| Crystal | Space group | System | experimental value | Theory | Remark | Result |
|---|---|---|---|---|---|---|
| Ta4Nb2C3 | P31m | - | - | r²SCAN+SOC | - | DOS within ~0.2 eV of E_F 0.226 states/eV per atom |
| Li2H6PtO6 | #147 | - | - | r²SCAN+D3(BJ) | - | V/N 7.2 Å³ per atom |
| PtGe2 (platinum digermanide) | #58 | - | volume 17.39 Å³/atom (diffraction) | r²SCAN | - | V/N 17.7 Å³ per atom |
| chalcopyrite BeGeP2 | - | - | - | PET-OMAD-S (machine-learned potential) | - | bulk modulus K 86 GPa |
| LaTlSSe | P-6m2 | - | - | PBEsol | - | V/N 29.4 Å³ per atom |
| L21 AlCu2Ti | - | - | volume 13.66 Å³/atom (diffraction) | r²SCAN+D3(BJ)-ATM | - | V/N 13.2 Å³ per atom |
| Ta2AlC MAX phase | P63/mmc | +1.2% biaxial strain in the (10-10) plane | unstrained Ta2AlC (211 MAX phase, P63/mmc): band gap 0 eV (a metal, no gap) | HSE06 | - | theoretical band gap 0.00 eV |
| MgSrO2 | #152 | - | - | vdW-DF3-opt1 | - | bulk modulus K 94 GPa |
| LiSrSb | #187 | - | - | HISS+SOC | - | average electron effective mass 0.54 m_0 |
| HfK2Cl2I4 | #12 | -1.2% uniaxial strain along [001] | - | RS-DDH | - | theoretical minimum vertical band gap 4.007 eV |
| AlCuIr2 | #99 | - | - | r²SCAN | - | DOS within ~0.2 eV of E_F 0.712 states/eV per atom; average band velocity magnitude at E_F 3.703 10⁵ m/s; direction-averaged Drude plasma frequency 5.093 eV; ħω_p,ab 5.914 eV; ħω_p,c 2.807 eV; direction-averaged ρλ 9.107 10⁻¹⁶ Ω m² |
| Zn2Hg2CdSe5 | #160 | - | - | r²SCAN | doubtful: the gap is so narrow that the bands may be inverted | average electron effective mass 0.04 m_0 |
| Al4CS2O2 | #36 | - | - | PBEsol | - | theoretical band gap 1.48 eV |
| Au5Ag | Cmmm | - | - | r²SCAN+SOC | - | DOS within ~0.2 eV of E_F 0.279 states/eV per atom |
| Au (gold) | - | - | band gap 0 eV (a metal, no gap) | HSE06 | - | theoretical band gap 0.00 eV |
| InBaAs | #156 | - | - | PBEsol | - | ΔE_f -0.71 eV per atom |